Simulation summary

Q: What does HSE06@PBE give for NbPb2LaO6 in Amm2, No. 38?
A: The theoretical band gap is 4.0 eV.

Task: estimate the DFT (r2SCAN) result for MoBi2O6 in Cmce, No. 64 (at p = 4 GPa).
Answer: theoretical band gap 0.2 eV
As measured, MoBi2O6 (Aurivillius layered, Pca21) at ambient pressure has a band gap of 2.72 eV (powder, 300 K, UV-Vis diffuse reflectance).

Q: What does DFT (PBEsol) give for AlInO3 in P6_3/mmc, No. 194 ((0001) biaxial strain, ε = +1%)?
A: The theoretical band gap is 2.2 eV.

Q: What does DFT (PBEsol) give for Sn4Pd4Co3 in P3m1, No. 156?
A: The theoretical band gap is 0.0 eV.